DFT results

## Cu2CdGeTe4 (I-4), on the lattice of Cu2ZnGeTe4
HSE results
calculated E<sub>gap</sub>: 0.52 eV

## Ta3Ru4Cu (Pmmm), +2% uniaxial strain along [001]
r²SCAN results
maximum distance from Ta to its first-shell neighbors: 3.222 angstrom
mean lateral strain ε<sub>lat</sub>: -0.597 %

## MgHg3S2Se2 (R-3m)
LDA results
remark: doubtful: it includes the strain energy of another functional's geometry
heat of formation: -0.43 eV per atom

## hexagonal KCoBr<sub>3</sub> (P6<sub>3</sub>/mmc, #194), opposite spins on successive (0001) layers
r²SCAN results
lattice constant a: 7.291 angstrom
lattice parameter c: 6.192 angstrom
ρ: 3.934 g/cm3
mean nearest-neighbor separation: 2.787 angstrom

## hexagonal CsZnP (P-6m2, #187), under uniaxial strain of -1.6% in the [1-100] direction
vdW-DF2 results
average electron effective mass: 0.09 mₑ

## D022 TaPd3 (I4/mmm), +0.5% biaxial strain in the (110) plane
BLYP results
DOS within ~0.2 eV of E<sub>F</sub>: 0.397 states/eV per atom
average electron speed at the Fermi level: 5.097 10⁵ m/s

## rhombohedral Be<sub>2</sub>Zn<sub>2</sub>STe<sub>3</sub> (R3m, #160)
HSE results
calculated E<sub>gap</sub>: 1.69 eV

## orthorhombic YO<sub>3</sub> (Cmcm, #63)
r²SCAN results
DOS within ~0.2 eV of E<sub>F</sub>: 0.153 states/eV per atom

## orthorhombic FeCdIn<sub>5</sub> (Ama2, #40)
LDA results
DOS within ~0.4 eV of E<sub>F</sub>: 0.653 states/eV per atom
spin polarization ratio near the Fermi energy: -32.89 %
largest local magnetic moment (spin contribution): 2.260 Bohr magnetons

## Mn2Fe3Ni2 (I4mm), -2% biaxial strain in the (110) plane
GGA-PBEsol results
remark: doubtful
⟨σ<sub>∥</sub>⟩ (tension positive): -5.631 GPa

## trigonal Sn<sub>3</sub>Zn<sub>3</sub>Se<sub>5</sub>Te (P3m1, #156)
SevenNet-0 (machine-learned potential) results
mean atomic volume: 30.7 Å3/atom

## Mn23C6 (Fm-3m), at 1.5 GPa
r²SCAN results
remark: doubtful
mean atomic volume: 9.9 Å3/atom
measured: Mn23C6 (Fm-3m) at ambient pressure: volume 10.25 Å³/atom (298 K, diffraction)

## TaWO5 (C2/c)
HSE results
calculated E<sub>gap</sub>: 0.00 eV

## rhombohedral Mg<sub>3</sub>IrO<sub>6</sub> (R-3, #148)
GGA-PBEsol results
mean atomic volume: 10.8 Å3/atom

## monoclinic Sb<sub>3</sub>Al<sub>2</sub>N<sub>3</sub>P<sub>2</sub> (Cm, #8)
HSE results
calculated E<sub>gap</sub>: 0.66 eV

## Al4PAsSb2 (Cm), +1.5% uniaxial strain along [001]
r²SCAN results
remark: doubtful
harmonic average of the effective mass of holes over crystal directions: 0.249 mₑ

## trigonal Ca<sub>2</sub>Al<sub>2</sub>S<sub>5</sub> (P-3m1, #164)
r2SCAN+D3(BJ) results
bulk modulus B<sub>0</sub>: 48 GPa

## orthorhombic Ba<sub>2</sub>WO<sub>5</sub> (Pnma, #62), +1.5% shear deformation between [001] and [100]
HSE results
calculated E<sub>gap</sub>: 4.30 eV
measured: unstrained Ba2WO5 (Pnma): band gap 3.9 eV (powder, UV-vis diffuse reflectance)

## TaNi6Ga (P4/mmm)
r2SCAN-L results
remark: doubtful: it includes the strain energy of another functional's geometry
heat of formation: -0.34 eV per atom

## cubic ordered Zr<sub>0.75</sub>Ti<sub>0.25</sub>O<sub>2</sub> (P-43m, #215), +2.4% biaxial strain parallel to (001)
r²SCAN results
strain-induced change in total energy: 15.53 meV atom⁻¹
⟨σ<sub>∥</sub>⟩ (tension positive): 9.477 GPa

## hexagonal Ba<sub>3</sub>Ti<sub>2</sub>O<sub>3</sub>S<sub>4</sub> (P6<sub>3</sub>, #173)
GGA-PBEsol results
mean atomic volume: 22.0 Å3/atom

## triclinic Ag<sub>2</sub>Zn<sub>2</sub>AlGaSe<sub>6</sub> (P1, #1)
GGA-PBEsol results
remark: doubtful: the gap is so narrow that the bands may be inverted
average electron effective mass: 0.07 mₑ

## monoclinic Pb<sub>2</sub>Sn<sub>2</sub>HgS<sub>5</sub> (Cm, #8), Cm atomic arrangement with 38% mixed pairs
SevenNet-0 (machine-learned potential) results
heat of formation: -0.40 eV per atom

## rhombohedral In<sub>2</sub>Al<sub>5</sub>P<sub>3</sub>Bi<sub>4</sub> (R3m, #160)
PET-OMat-S (machine-learned potential) results
remark: without LO-TO splitting
ω<sub>max</sub>(Γ): 405 cm^-1

## SrPbCu2As2 (P-3m1)
PET-MAD-S 1.6 (machine-learned potential) results
remark: without LO-TO splitting
ω<sub>max</sub>(Γ): 194 cm^-1

## MgPbSnTe3 (P3m1), -1.5% uniaxial strain along [0001]
r²SCAN results
mean atomic volume: 31.1 Å3/atom

## orthorhombic Sr<sub>2</sub>Co<sub>3</sub>Ag<sub>4</sub> (Fmmm, #69)
HSE results
remark: not the ground state
calculated E<sub>gap</sub>: 0.00 eV

## monoclinic Be<sub>2</sub>F<sub>3</sub>I (Cm, #8), under uniaxial strain of +0.5% in the [010] direction
PET-OMAD-S+D3(BJ) (machine-learned potential) results
strain-induced change in total energy: 0.138 meV atom⁻¹
uniaxial stress σ (positive in tension): 0.495 GPa

## monoclinic K<sub>2</sub>PdHg<sub>2</sub>Cl<sub>8</sub> (C2/m, #12), -1.5% biaxial strain parallel to (100)
HSE results
mean atomic volume: 28.6 Å3/atom

## orthorhombic Ag<sub>2</sub>InSbSe<sub>4</sub> (Cccm, #66)
r²SCAN results
DOS within ~0.4 eV of E<sub>F</sub>: 0.199 states/eV per atom
relative energy E<sub>rel</sub> (reference: I-4m2 ordering): -11.38 meV atom⁻¹

## monoclinic C<sub>13</sub>H<sub>10</sub>N<sub>4</sub>O<sub>5</sub> (C2, #5), -3% biaxial strain parallel to (010)
r2SCAN+D3(BJ) results
remark: doubtful
average electron effective mass: 3.67 mₑ

## tetragonal ZrPd<sub>8</sub> (I4/mmm, #139)
GGA-PBEsol results
remark: without LO-TO splitting
ω<sub>max</sub>(Γ): 203 cm^-1